## Pt6AgAu (P4/mmm), -3% biaxial strain in the (001) plane
r²SCAN results
cell volume per atom: 15.4 Å³/atom

## Pb2SnO4 (Pmc2_1, No. 26)
HSE results
theoretical VBM–CBM gap: 1.29 eV

## C22H12Se2 (P1, No. 1)
rVV10 results
theoretical VBM–CBM gap: 1.16 eV

## MgSr3Ba4Si4 (Pm, No. 6)
HSE results
cell volume per atom: 34.1 Å³/atom

## Sn4AgAu (I-4m2, No. 119)
BEEF-vdW results
D(E) averaged from about 0.2 eV below to about 0.2 eV above E_F: 0.523 states/eV per atom

## ordered In0.6Al0.4P (R3m, No. 160)
r²SCAN-L results
theoretical VBM–CBM gap: 1.59 eV
expt.: In0.6Al0.4P (alloy, P63mc): band gap 2.23 eV (nanostructure, 300 K, photoluminescence)

## Pt2HfSe6 (C2/m, No. 12)
MGGAC results
strong optical absorption onset E_onset at 10 μm⁻¹: 1.663 eV
R(589 nm): 39.56 %
refractive index n (λ = 589 nm): 4.029
refractive index n (λ = 193 nm): 2.102
k (193 nm): 1.155

## Ag3RuNb2 (P6_3/mmc, No. 194)
HSE results
incompressibility: 161 GPa

## ordered In0.25Al0.75P (Amm2, No. 38), (100) biaxial strain, ε = +1%
GW (G0W0@LDA) results
theoretical E_g (direct): 2.133 eV

## Cu7Ni2 (P-31m, No. 162)
GGA-PBEsol results
lowest q = 0 optical phonon frequency ν_opt (minus sign if imaginary): 108.6 cm⁻¹

## AlB4N3As2 (R3m)
GFN1-xTB (tight binding) results
lowest q = 0 optical phonon frequency ν_opt (minus sign if imaginary): 80.48 cm⁻¹

## ordered Cs0.5Rb0.5Br0.5I0.5 (P4/mmm, No. 123), [100] axis strained by -3%, remaining dimensions unchanged
GGA-PBEsol results
lowest q = 0 optical phonon frequency ν_opt (minus sign if imaginary): 22.60 cm⁻¹
direction-averaged optical dielectric constant: 2.791
zero-frequency electronic refractive index (directional average): 1.671

## CdTi2I4 (C2/m, No. 12), biaxially strained by +1.6% in the (001) plane, cell otherwise fixed
SOGGA results
total energy per atom referenced to zero strain: 1.772 meV atom⁻¹
average in-plane stress (σ_xx + σ_yy)/2 (tensile > 0): 0.690 GPa

## ScHf2N (R3m, No. 160)
r²SCAN results
cell volume per atom: 17.6 Å³/atom

## α-Co (P6_3/mmc, No. 194), under uniaxial strain of -1.6% in the [1-100] direction
HSE results
theoretical VBM–CBM gap: 0.00 eV
expt.: unstrained Co (P63/mmc): band gap 0 eV (a metal, no gap)

## Cd5OTe4 (I-4m2, No. 119)
GGA-PBEsol results
C13: 40.79 GPa
C33: 52.31 GPa
C44: 10.68 GPa
Hill-averaged Poisson ratio: 0.389
polycrystalline P-wave velocity: 3.224 km s⁻¹
isotropic aggregate V_S: 1.374 km s⁻¹

## Ag7Ir (Fm-3m, No. 225)
HSE results
D(E) averaged from about 0.2 eV below to about 0.2 eV above E_F: 0.315 states/eV per atom

## Sn6CoLa (P4/mmm, No. 123), at p = 1.5 GPa
HSE results
cell volume per atom: 25.5 Å³/atom

## GaCa2O3Br (P4/nmm, No. 129), at p = 9 GPa
r²SCAN results
hole effective mass (harmonic mean over directions): 1.347 m_0

## AgSeO3 (P2_1/m, No. 11), cell parameters taken from AgTeO3
GGA-PBEsol results
theoretical VBM–CBM gap: 0.35 eV

## SnNiTi (F-43m, No. 216), cell parameters taken from ZrNiSn
BLYP results
incompressibility: 68 GPa
expt.: unstrained SnNiTi (F-43m): bulk modulus 124.9 GPa

## orthorhombic BeSiN2 (Pna21), -1.5% biaxial strain in the (010) plane
GGA-PBEsol results
hole effective mass (harmonic mean over directions): 0.757 m_0
total energy per atom referenced to zero strain: 6.608 meV atom⁻¹
average in-plane stress (σ_xx + σ_yy)/2 (tensile > 0): -8.373 GPa

## orthorhombic WO3 (Pbcn, No. 60), under uniaxial strain of +2.4% in the [001] direction
GGA-PBEsol results
remark: doubtful
average electron effective mass: 0.37 m_0
expt.: unstrained WO3 (P21/c): electron mass 0.9 m_e (298 K, approximate value)

## V3NbNi2 (P4/mmm)
GGA-PBEsol results
lowest q = 0 optical phonon frequency ν_opt (minus sign if imaginary): 94.65 cm⁻¹

## SnMn3 (P6_3/mmc, No. 194)
MACE-MPA-0 (machine-learned potential) results
cell volume per atom: 13.9 Å³/atom

## Cu2Ni5Ti (I4/mmm, No. 139)
GAM results
remark: doubtful: the average over energy may be far from the value at the Fermi level itself, and can even change the other way
D(E) averaged from about 0.2 eV below to about 0.2 eV above E_F: 0.656 states/eV per atom

## ZnPt2Si2 (C2/m, No. 12)
HISS results
remark: without LO-TO splitting
ω_max(Γ): 465 cm⁻¹

## Mn5MgTe6 (P3m1, No. 156)
r²SCAN results
volumetric mass density: 4.511 g cm⁻³
average nearest-neighbour interatomic distance: 2.764 angstrom
cell parameter a: 4.525 angstrom
lattice parameter c: 22.10 angstrom
avg. NN distance at the Mn site (4 neighbors): 2.764 angstrom

## C6H2Cl2O4 (P2_1/c, No. 14), (001) biaxial strain, ε = +2%
rVV10 results
theoretical VBM–CBM gap: 0.98 eV

## W2TaB4 (Immm, No. 71)
PET-MAD-S 1.6 (machine-learned potential) results
arithmetic mean of the Voigt and Reuss shear moduli: 174.1 GPa
polycrystalline Young's modulus (Hill): 431.7 GPa
Hill-averaged Poisson ratio: 0.240
polycrystalline P-wave velocity: 5.964 km s⁻¹
isotropic aggregate V_S: 3.489 km s⁻¹
elastic-constant Debye temperature T_D: 538.0 K

## Al2AgS4 (P-42m, No. 111)
HSE results
enthalpy of formation: -0.78 eV per atom

## In2PAs (P4/mmm)
GFN1-xTB (tight binding) results
cell volume per atom: 19.6 Å³/atom